DFT results

Calculations on AsS2 (space group C2/m) with HSE06+D3(BJ) yield an average volume per atom of 19.2 A^3/atom. Calculations on ordered YSc0.5Al0.5N2 (space group Pmm2, No. 25) with PET-OMat-S (machine-learned potential) yield a lowest zone-center optical phonon frequency (negative if imaginary) of -247.8 cm^-1. Calculations on antiperovskite Sc3InN (space group Pm-3m) with r2SCAN yield a power reflection coefficient at 589 nm of 45.06 %, a refractive index n (λ = 589 nm) of 3.358, a refractive index n (λ = 193 nm) of 1.165 and an imaginary refractive index (193 nm) of 2.085. Calculations on Zr4InBi (space group Cmmm, No. 65) (ε_biax = +2% in the (100) plane) with r2SCAN yield a DOS within ~0.2 eV of EF of 0.618 states/eV per atom, a strain energy of 9.888 meV atom⁻¹ and an average in-plane stress (σxx + σyy)/2 (tensile > 0) of 3.293 GPa. With optB88-vdW, we obtain for SrZrTi2O7 (space group C2, No. 5) (remark: doubtful) a hole eff. mass (directional harmonic avg.) of 3.106 m_0. Calculations on fcc Ar (space group Fm-3m) with LDA yield a calculated energy gap of 8.11 eV. As measured, it has a band gap of 14.16 eV (limit of the j=3/2 exciton series). Calculations on C6H14P4O4Te2 (space group P-1) (-2.4% biaxial strain in the (001) plane) with r2SCAN+D3(BJ) yield a me* of 0.82 m_0. Calculations on Fe3Zn (space group R-3m, No. 166) (FM ordering) with WC yield a net magnetic moment μ of 1.89 μB/atom.